Simulation summary

rev-vdW-DF2 gives tetragonal PbHfO3 in P4mm, No. 99 (remark: doubtful) a calculated lowest direct bandgap of 2.632 eV. As measured, PbHfO3 (perovskite, Pbam) has a band gap of 3.4 eV (optical measurement).